Computed values

According to r2SCAN meta-GGA, Mg3CaO4 (Cmmm) has a density ρ of 3.518 g/cm³, a mean nearest-neighbour distance of 2.145 Å, an a of 6.193 Å, a b lattice parameter of 8.743 Å, a cell parameter along the c axis of 3.086 Å and an average Ca-site bond length (6 nearest neighbors) of 2.269 Å.
At the r2SCAN meta-GGA level, TiIrCo2 (P4/mmm) shows a density ρ of 12.13 g/cm³, a mean nearest-neighbour distance of 2.585 Å, an a of 3.656 Å, a cell parameter along the c axis of 3.664 Å and an average Co-site bond length (12 nearest neighbors) of 2.587 Å.
At the r2SCAN meta-GGA level, β-zirconium monosilicide (Cmcm) shows a density ρ of 5.623 g/cm³, a mean nearest-neighbour distance of 2.591 Å, an a of 3.768 Å, a b lattice parameter of 9.946 Å, a cell parameter along the c axis of 3.761 Å and an average Zr-site bond length (7 nearest neighbors) of 2.793 Å. Experimentally, it has a = 3.764, b = 9.917, c = 3.748 Å (diffraction, on the paper's own axes). Experimentally, ZrSi (orthorhombic) has a density of 5.66 g/cm³.
According to r2SCAN meta-GGA, SrLi2SiTe4 (I222) has a density ρ of 4.387 g/cm³, a mean nearest-neighbour distance of 2.714 Å, an a of 7.486 Å, a b lattice parameter of 7.486 Å, a cell parameter along the c axis of 8.645 Å and an average Li-site bond length (5 nearest neighbors) of 3.109 Å.
At the r2SCAN meta-GGA level, B2 MnPd (Pm-3m) (biaxially strained by +1% in the (110) plane) (remark: not the ground state) shows a density ρ of 8.831 g/cm³, a mean nearest-neighbour distance of 2.682 Å, a shortest bond length from Pd to its first coordination sphere of 2.682 Å, a longest Pd–neighbour distance in the first coordination sphere of 2.721 Å and a lattice strain Δd/d_0 of the (110) planes of -1.176 %.
At the HSE06+D3 level, As2SSe2 (R-3m) shows a density ρ of 5.157 g/cm³, a mean nearest-neighbour distance of 2.602 Å, an a of 3.689 Å, a cell parameter along the c axis of 27.85 Å and an average As-site bond length (6 nearest neighbors) of 2.631 Å.
At the r2SCAN meta-GGA level, PtAl4Ga (P4/mmm) shows a density ρ of 5.847 g/cm³, a mean nearest-neighbour distance of 2.550 Å, an a of 4.194 Å, a cell parameter along the c axis of 6.018 Å and an average Ga-site bond length (8 nearest neighbors) of 2.629 Å.
At the r2SCAN+rVV10 level, GeSe (R-3m) shows a density ρ of 5.306 g/cm³, a mean nearest-neighbour distance of 2.547 Å, an a of 3.757 Å, a cell parameter along the c axis of 23.28 Å and an average Se-site bond length (3 nearest neighbors) of 2.547 Å. As measured, GeSe (Pnma) has a density of 5.6 g/cm³.
According to r2SCAN+rVV10, Sn2TiS5Se (Cm) has a density ρ of 4.283 g/cm³, a mean nearest-neighbour distance of 2.512 Å, an a of 13.40 Å, a b lattice parameter of 3.606 Å, a cell parameter along the c axis of 8.749 Å and a β (conventional cell) of 105.8 deg.
According to r2SCAN meta-GGA, Ba2Cu2HfSeS4 (C2/m) has a density ρ of 5.675 g/cm³, a mean nearest-neighbour distance of 2.513 Å, an a of 13.70 Å, a b lattice parameter of 3.960 Å, a cell parameter along the c axis of 9.419 Å and a β (conventional cell) of 115.5 deg.
At the r2SCAN meta-GGA level, NbTaMo4 (Cmm2) shows a density ρ of 11.15 g/cm³, a mean nearest-neighbour distance of 2.736 Å, an a of 3.193 Å, a b lattice parameter of 4.558 Å, a cell parameter along the c axis of 13.46 Å and an average Ta-site bond length (8 nearest neighbors) of 2.780 Å.
According to r2SCAN meta-GGA, Fr6H2Br3Cl (Cm) has a density ρ of 4.942 g/cm³, a mean nearest-neighbour distance of 3.494 Å, an a of 26.37 Å, a b lattice parameter of 5.016 Å, a cell parameter along the c axis of 8.691 Å and a β (conventional cell) of 109.2 deg.
At the DFT (PBEsol) level, LaCuNiP2 (I-4m2) shows a density ρ of 6.808 g/cm³, a mean nearest-neighbour distance of 2.451 Å, an a of 3.900 Å, a cell parameter along the c axis of 10.36 Å and an average Cu-site bond length (4 nearest neighbors) of 2.292 Å.
At the DFT (PBEsol) level, BaMn2NAs (I4mm) shows a density ρ of 6.913 g/cm³, a mean nearest-neighbour distance of 2.271 Å, an a of 3.594 Å, a cell parameter along the c axis of 12.50 Å and an average N-site bond length (4 nearest neighbors) of 1.926 Å.
According to r2SCAN meta-GGA, Mg2ScAl3O8 (Cm) has a density ρ of 3.939 g/cm³, a mean nearest-neighbour distance of 1.925 Å, an a of 9.344 Å, a b lattice parameter of 2.833 Å, a cell parameter along the c axis of 9.638 Å and a β (conventional cell) of 90.94 deg.
At the r2SCAN meta-GGA level, LaCo2SbAs (Fmm2) shows a density ρ of 8.004 g/cm³, a mean nearest-neighbour distance of 2.542 Å, a mean interatomic distance between arsenic and its 4 nearest neighbouring atoms of 2.332 Å and a mean interatomic distance between antimony and its 4 nearest neighbouring atoms of 2.503 Å.
According to r2SCAN meta-GGA, Cd2NF (I4_1/amd) has a density ρ of 7.340 g/cm³, a mean nearest-neighbour distance of 2.339 Å, an a of 4.618 Å, a cell parameter along the c axis of 10.94 Å and an average Cd-site bond length (5 nearest neighbors) of 2.344 Å.
At the DFT (PBEsol) level, NbRuCo2 (P4/mmm) shows a density ρ of 10.35 g/cm³, a mean nearest-neighbour distance of 2.603 Å, an a of 3.691 Å, a cell parameter along the c axis of 3.671 Å and an average Nb-site bond length (12 nearest neighbors) of 2.605 Å.
According to DFT (PBEsol), Cr2Tl (I4/mmm) has a density ρ of 11.67 g/cm³, a mean nearest-neighbour distance of 2.537 Å, an a of 3.033 Å, a cell parameter along the c axis of 9.544 Å and an average Tl-site bond length (14 nearest neighbors) of 2.906 Å.
According to r2SCAN meta-GGA, PbWF6 (Fm-3m) has a density ρ of 4.857 g/cm³, a mean nearest-neighbour distance of 2.024 Å, an a of 8.839 Å and an average Pb-site bond length (6 nearest neighbors) of 2.457 Å.
At the r2SCAN meta-GGA level, PtSi2 (Pnnm) shows a density ρ of 8.703 g/cm³, a mean nearest-neighbour distance of 2.392 Å, an a of 5.623 Å, a b lattice parameter of 6.049 Å, a cell parameter along the c axis of 2.819 Å and a mean interatomic distance between silicon and its 4 nearest neighbouring atoms of 2.442 Å.
At the r2SCAN meta-GGA level, LiNiAl2 (Fm-3m) shows a density ρ of 3.994 g/cm³, a mean nearest-neighbour distance of 2.528 Å, an a of 5.837 Å and an average Ni-site bond length (8 nearest neighbors) of 2.528 Å.
At the r2SCAN meta-GGA level, BaCa3Zn4Ge4 (C2/m) shows a density ρ of 4.832 g/cm³, a mean nearest-neighbour distance of 2.730 Å, an a of 18.87 Å, a b lattice parameter of 4.303 Å, a cell parameter along the c axis of 7.454 Å and a β (conventional cell) of 113.2 deg.
At the r2SCAN meta-GGA level, Sr2IrGaN (P4/mmm) shows a density ρ of 6.710 g/cm³, a mean nearest-neighbour distance of 2.505 Å, an a of 5.442 Å, a cell parameter along the c axis of 3.771 Å and an average Ir-site bond length (2 nearest neighbors) of 1.885 Å.
According to r2SCAN meta-GGA, CoPt (Pmma) (remark: not the ground state) has a density ρ of 15.69 g/cm³, a mean nearest-neighbour distance of 2.604 Å, an a of 4.303 Å, a b lattice parameter of 2.699 Å, a cell parameter along the c axis of 4.630 Å and an average Co-site bond length (12 nearest neighbors) of 2.661 Å. When CoPt (P4/mmm) is measured, the density is 15.5 g/cm³ (equiatomic permanent-magnet alloy).
At the r2SCAN meta-GGA level, TaAg2Ga3 (P4mm) shows a density ρ of 9.849 g/cm³, a mean nearest-neighbour distance of 2.814 Å, an a of 2.814 Å, a cell parameter along the c axis of 12.90 Å and an average Ga-site bond length (12 nearest neighbors) of 2.887 Å.
At the r2SCAN+rVV10 level, Mg2PbI6 (C2/m) shows a density ρ of 5.017 g/cm³, a mean nearest-neighbour distance of 2.962 Å, an a of 18.45 Å, a b lattice parameter of 4.259 Å, a cell parameter along the c axis of 8.759 Å and a β (conventional cell) of 102.0 deg.
At the r2SCAN+D3(BJ) level, ZrTeHBr (R3m) shows a density ρ of 5.903 g/cm³, a mean nearest-neighbour distance of 2.491 Å, an a of 3.673 Å, a cell parameter along the c axis of 21.65 Å and an average Br-site bond length (6 nearest neighbors) of 2.830 Å.
At the r2SCAN meta-GGA level, Zr6GaSb (Pm-3) shows a density ρ of 7.125 g/cm³, a mean nearest-neighbour distance of 2.821 Å, an a of 5.563 Å and an average Zr-site bond length (14 nearest neighbors) of 3.233 Å.
At the r2SCAN+D3(BJ) level, SnS2 (P21/c) shows a density ρ of 3.674 g/cm³, a mean nearest-neighbour distance of 2.407 Å, an a of 6.040 Å, a b lattice parameter of 8.828 Å, a cell parameter along the c axis of 6.255 Å and a β (conventional cell) of 97.75 deg. When SnS2 (P-3m1) is measured, the density is 4.5 g/cm³ (288 to 298 K).
According to r2SCAN meta-GGA, CaAuHg3 (I4mm) has a density ρ of 11.22 g/cm³, a mean nearest-neighbour distance of 2.883 Å, an a of 4.285 Å, a cell parameter along the c axis of 13.52 Å and a d_avg (Hg site to first-shell neighbours) of 2.976 Å.
At the r2SCAN meta-GGA level, Ca2LaNbO6 (C2/m) shows a density ρ of 4.742 g/cm³, a mean nearest-neighbour distance of 2.104 Å, an a of 9.948 Å, a b lattice parameter of 5.891 Å, a cell parameter along the c axis of 5.798 Å and a β (conventional cell) of 122.8 deg.